1. CuMnGaS3 (P1): SOGGA computed largest gap near E_F 0.907 eV, computed HOMO-LUMO gap 0.907 eV
2. Ag7Sn (Fm-3m), neutral native Ag interstitial (Ag_i), 32-atom simulation cell: BEEF-vdW (remark: doubtful) electronic density of states near the Fermi level (within about 0.4 eV) 0.299 states/eV per atom
3. Cd2CuP2O8 (P-1): r2SCAN volume per atom 12.6 Å³ per atom [experiment: volume = 12.51 Å³/atom (295 K, diffraction)]
4. SrCa2Te3 (Immm), (001) surface, 13.6 Å film: HSE06 surface formation energy 0.67 J m-2
5. Y5CS5 (C2/m), (100) facet, 17.2-Å-thick slab: SevenNet-0 (machine-learned potential) surface formation energy 1.13 J m-2
6. Co4LiZnGe2 (P4/mmm): PBEsol+DMFT largest persistent d-electron local moment in the paramagnet 0.146 Bohr magnetons, maximum instantaneous local moment of a d shell 1.355 Bohr magnetons, quasiparticle mass enhancement factor m*/m_b 1.466
7. Sc3Rh4Ga (R-3m), neutral Sc vacancy defect (VSc) (8-fold site), 32-atom simulation cell: PBEsol electronic density of states near the Fermi level (within about 0.4 eV) 0.327 states/eV per atom
8. BaRh6Si4 (P-6m2), Ga substituting for Si (9-fold site), 1 in 12: HSE06 (remark: doubtful: it includes the strain energy of another functional's geometry) substitution energy E_sub 1.32 eV
9. ThCo2P2 (P4/nmm), (100) facet, 6.0-Å-thick slab: PBEsol avg. NN distance r_NN 2.337 Å, height difference between the highest and lowest nuclei in the film 4.327 Å, shortest interatomic distance 2.158 Å
10. Fr2MoOCl5 (I4mm), (100) surface, 3.6 Å film: HSE06 net magnetic moment μ 0.11 μB per atom
11. BaCaSnSb2 (C2): PET-MAD-S 1.6 (machine-learned potential) volume per atom 33.1 Å³ per atom
12. La3Co2Ge4 (C2/m): PBEsol electronic density of states near the Fermi level (within about 0.2 eV) 0.589 states/eV per atom, polycrystalline shear modulus in the Voigt-Reuss-Hill approximation 49.93 GPa, E_VRH 126.7 GPa, Voigt-Reuss-Hill Poisson ratio ν_VRH 0.269, polycrystalline longitudinal sound velocity 4.605 km/s, v_t (polycrystal) 2.588 km/s
13. CaCu6Si2 (P4/mmm), Sb on the Si site (SbSi), 1-in-8 replacement: r2SCAN cell length a 4.090 Å, c 7.756 Å, mean distance between the dopant and its 6 nearest neighbours 2.585 Å, ΔV_atom/V_atom 2.544 %
14. Mg3Ga (Pm-3m), (111) facet, 5.0-Å-thick slab: r2SCAN (remark: doubtful) electronic density of states near the Fermi level (within about 0.2 eV) 0.377 states/eV per atom
15. Ba3V2O3S4 (P6_3): PBEsol electronic density of states near the Fermi level (within about 0.4 eV) 0.270 states/eV per atom, electron spin polarization in an energy window around E_F 69.01 %, largest single-site spin moment (m_max) 1.478 Bohr magnetons
16. W3Mo2Ge2Si8 (C2/m), Zn on the Ge site (ZnGe), 1-in-6 replacement: HSE06 electronic density of states near the Fermi level (within about 0.4 eV) 0.173 states/eV per atom